Computed values

[HSE06] Pd2TeSe6 (space group P-31m): lowest zone-center optical phonon frequency (negative if imaginary) = 46.48 cm-1
[r²SCAN+D3(BJ)] C4 N5 S3 (space group P-1, #2), ε_biax = -1% in the (100) plane: unit-cell parameter a = 4.195 Å, length of lattice vector b = 8.318 Å, cell length c = 9.813 Å, crystallographic density Dx = 2.217 g/cm^3, avg. NN distance rNN = 1.427 Å, shortest S–X distance (X in the first shell) = 1.620 Å [lab value: C4 N5 S3 (P-1): a = 4.446, b = 8.407, c = 9.671 Å (single crystal, 293 K, single-crystal X-ray diffraction, on the paper's own axes)]
[PBEsol] Co2 Ir1 Nb1 (space group Amm2, #38): electronic density of states near the Fermi level (within about 0.2 eV) = 0.789 states/eV per atom
[r2SCAN] RbNaAg2Se2 (space group C2/m): formation energy per atom = -0.7 eV per atom